Simulation summary

orthorhombic CN in Pnnm (-1.5% (010) biaxial strain) was studied in HSE06, where its calculated direct gap Eg,dir equals 6.371 eV, its E_strained − E_unstrained equals 9.413 meV atom⁻¹ and its ⟨σ∥⟩ (tension positive) equals -16.94 GPa.

BPS4 in I222 was studied in r²SCAN0, where its calculated direct gap Eg,dir equals 4.258 eV. When BPS4 (alloy, Ibam) is measured, the band gap is 3.3 eV (UV-vis-NIR spectroscopy).

rhombohedral Rb4ZnSb2 in R-3m was studied in DD-RSH-CAM, where its calculated direct gap Eg,dir equals 1.840 eV.

Within PBEsol+D3, tetragonal Cd4SSeTe2 in P-42m is found to have a calculated direct gap Eg,dir of 0.618 eV.

RbK3Na2As2 in P3m1 was studied in N12-SX, where its calculated direct gap Eg,dir equals 0.667 eV and its hole effective mass mh* harmonically averaged over directions equals 0.838 m_e.

orthorhombic AgAlO2 in Pna21 (uniaxial strain ∥ [001]: +3%) was studied in HSE06, where its calculated direct gap Eg,dir equals 2.587 eV.

tetragonal MgZnSSe in P-4m2 was studied in r²SCAN0, where its calculated direct gap Eg,dir equals 4.246 eV.

Within HSE06, gamma-Si3N4 is found to have a calculated direct gap Eg,dir of 4.803 eV. Experiment gives Si3N4 (Fd-3m) a band gap of 4.8 eV (cubic spinel, powder, soft X-ray absorption and emission spectroscopy).

Within HSE06, orthorhombic SrZnO2 in Pnma is found to have a calculated direct gap Eg,dir of 3.856 eV. In experiments on SrZnO2 (Pnma), the band gap is 3.95 eV (nanostructure, optical absorption edge).

Within LDA, rhombohedral ordered Li2S0.5Se0.5 in R-3m is found to have a calculated direct gap Eg,dir of 3.432 eV.

SbSCl in C2/m was studied in HSE06+D3(BJ), where its calculated direct gap Eg,dir equals 2.366 eV.

Within HSE06, monoclinic GaAlS2Se in Cm (uniaxial strain ∥ [010]: -2.4%) is found to have a calculated direct gap Eg,dir of 3.147 eV.

Within r²SCAN0, tetragonal LiBSe2 in I-42d (under 4.5 GPa) is found to have a calculated direct gap Eg,dir of 3.424 eV.

monoclinic HfO2 in P21/c was studied in PBEsol, where its calculated direct gap Eg,dir equals 4.039 eV. Experiment gives it a smallest direct gap of 5.61 eV (monoclinic, powder, 300 K, diffuse reflectance).

Within HSE06, tetragonal CdSiN2 in I-42d (under 10 GPa) is found to have a calculated direct gap Eg,dir of 3.876 eV.

Within DD-r²SCANH, tetragonal LiAgB2S4 in I-4 is found to have a calculated direct gap Eg,dir of 3.833 eV.

LiC2O2 in C2/m (+2% biaxial strain in the (010) plane, other dimensions held) was studied in LDA, where its calculated direct gap Eg,dir equals 2.529 eV.

Within HSE06, rhombohedral Ba2SrH3O3Br3 in R3 (uniaxial strain ∥ [11-20]: -1%) is found to have a calculated direct gap Eg,dir of 5.528 eV.

Within HSE06, trigonal Ba2CaSe3 in P-3m1 is found to have a calculated direct gap Eg,dir of 3.249 eV and a hole effective mass mh* harmonically averaged over directions of 0.505 m_e.

hexagonal ordered Si0.5Sn0.5 in P-6m2 (under 0.5 GPa) was studied in SCAN0 (remark: doubtful: the cell may not be fully relaxed), where its calculated direct gap Eg,dir equals 1.510 eV.

Within DD-r²SCANH, tetragonal CsLi2F3 in I4/mmm is found to have a calculated direct gap Eg,dir of 12.73 eV.

orthorhombic Hf2SnTiO8 in Cmm2 was studied in HSE06, where its calculated direct gap Eg,dir equals 4.036 eV.

monoclinic Na3LiSr2O4 in Cm (+2% (100) biaxial strain) was studied in LDA, where its calculated direct gap Eg,dir equals 2.780 eV.

Within DD-RSH-CAM, RbNaTeCl6 in P312 is found to have a calculated direct gap Eg,dir of 5.516 eV.

In2SbGaAlAs5 in Cm (+4.5% uniaxial strain along [001]) was studied in B1WC, where its calculated direct gap Eg,dir equals 1.226 eV.

monoclinic La4S2TeSeH4 in C2/m was studied in TPSSh, where its calculated direct gap Eg,dir equals 2.671 eV.

Within DSH, wurtzite ZnTe in P63mc ([11-20]–[0001] shear strain: +3.6%) is found to have a calculated direct gap Eg,dir of 2.479 eV. In experiments on ZnTe (P63mc), the band gap is 2.3 eV (nanostructure, micro-photoluminescence of single nanowires at room temperature).

Within HSE06, monoclinic Sc2In2AlN5 in C2/m is found to have a calculated direct gap Eg,dir of 2.788 eV.

Within r²SCAN+D3(BJ)-ATM, pyroxene-type BiGaO3 is found to have a calculated direct gap Eg,dir of 2.476 eV.

Be2Cd2ZnHgS6 in Cm (+0.75% shear strain between [100] and [010]) was studied in HSE06, where its calculated direct gap Eg,dir equals 2.354 eV.

PbH2CdO2Cl2 in P3m1 was studied in evGW0@r²SCAN, where its calculated direct gap Eg,dir equals 4.955 eV.

Within DD-RSH-CAM, ZrMo2O8 in Pmn21 (+2% uniaxial strain along [001]) is found to have a calculated direct gap Eg,dir of 6.582 eV.